ScGe2SbTe5 (No. 156), neutral Sb monovacancy, 36-atom cell, chemical potentials of the pure elements
functional: PET-MAD-S 1.6 (machine-learned potential)
remark: doubtful: it includes the strain energy of another functional's geometry
defect formation enthalpy ΔHf: 0.66 eV

PtFeNi6 (No. 225)
functional: PBEsol
heat of formation: -0.06 eV per atom

orthorhombic silicon diselenide, neutral Si monovacancy, supercell size: 36 atoms, chemical potential limit: Si-rich
functional: SevenNet-l3i5+D3(BJ) (machine-learned potential)
defect formation enthalpy ΔHf: 3.01 eV

MgZnO2 (Pm), Sn substituting for Mg (site 3 of 3), 1 in 6
functional: SevenNet-l3i5 (machine-learned potential)
ΔE_sub: 3.94 eV

GeSiO4 (Cmmm), (010) surface, 15.3 Å film
functional: HSE06@PBE
calculated Eg (direct): 4.063 eV

Sc2PtZn, film, in (110) orientation,, thickness of about 9 Å, with substitution of the outermost Sc by Mg
functional: PBEsol
E_vac − EF: 3.93 eV

scheelite-type barium tungstate
functional: PBEsol
static dielectric constant ε0: 9.4
expt.: static permittivity = 8.4 (powder, microwave permittivity measurement)

RuNiGe2(100) surface (No. 4), film thickness 9.5 Å
functional: PBE
mean nearest-neighbour (NN) spacing: 2.431 angstrom
vertical distance between the film's topmost and bottommost nuclei: 8.149 angstrom
min. internuclear distance: 2.377 angstrom

BN (boron nitride), Si-for-B substitution in a sheet, x_Si = 6.25%
functional: PBEsol
CBM depth below vacuum: 2.99 eV

ferroelectric lithium niobate, Na-for-Li substitution, 1 in every 8 substituted
functional: PBE
calculated largest eigenvalue gap in the neighborhood of the Fermi level: 3.458 eV
calculated energy gap between occupied and unoccupied states: 3.458 eV
expt.: undoped LiNbO3 (trigonal, R3c): band gap = 4.0 eV

Hg5S2Se2Te(100) surface (No. 44), film thickness 4.3 Å
functional: PBEsol
mean nearest-neighbour (NN) spacing: 2.547 angstrom
vertical distance between the film's topmost and bottommost nuclei: 3.596 angstrom
min. internuclear distance: 2.455 angstrom

W3MoS3Se5 (No. 156)
functional: PBE+D3(BJ)
unit-cell parameter a: 3.230 angstrom
unit cell dimension c: 25.08 angstrom

CoNiCu2 (No. 47)
functional: PBEsol
unit-cell parameter a: 2.451 angstrom
lattice constant b: 3.599 angstrom
unit cell dimension c: 4.927 angstrom
calculated density: 9.349 g/cc
mean nearest-neighbour (NN) spacing: 2.451 angstrom
min. internuclear distance: 2.451 angstrom

In2GaPAs2 (No. 44)
functional: PBE
bulk modulus K: 55 GPa

GeTiO3 (No. 148), 2D sheet, 2-layer-thick film
functional: LDA
cleavage energy: 0.21 J m⁻²

CoCuAl2 (P4/mmm)
functional: r2SCAN
heat of formation: -0.41 eV per atom

K4ZnP2 (R-3m), neutral P vacancy, 28-atom cell, from the pure elements
functional: MACE-MPA-0 (machine-learned potential)
defect formation enthalpy ΔHf: 2.34 eV

PbSnSSe(11-20) surface (No. 160), film thickness 8.4 Å
functional: LDA
E_vac − E_VBM: 4.74 eV

CsPbBr3 (cesium lead bromide) (No. 140)
functional: HSE06@PBE
calculated bandgap: 2.51 eV

VMoN2 (P-3m1), (10-10) surface, 4.8 Å film
functional: PBEsol
electronic DOS in a window of about ±0.2 eV centered on the Fermi energy: 0.541 states/eV per atom

SmTe (samarium monotelluride) (No. 194)
functional: MACE-MPA-0 (machine-learned potential)
remark: doubtful: it relaxed to a cell whose proportions differ from the given one's by over 8%
mean atomic volume: 31.5 Å3/atom

W3GeSi5 (No. 42)
functional: PBE
heat of formation: -0.25 eV per atom

Ti2CN (No. 166), O-for-C substitution, x_O = 14.3%
functional: PBE
electronic DOS in a window of about ±0.4 eV centered on the Fermi energy: 0.340 states/eV per atom

B2 NiAl (Pm-3m), Ga substituting for Al, 25% Ga
functional: PBEsol
electronic DOS in a window of about ±0.4 eV centered on the Fermi energy: 0.455 states/eV per atom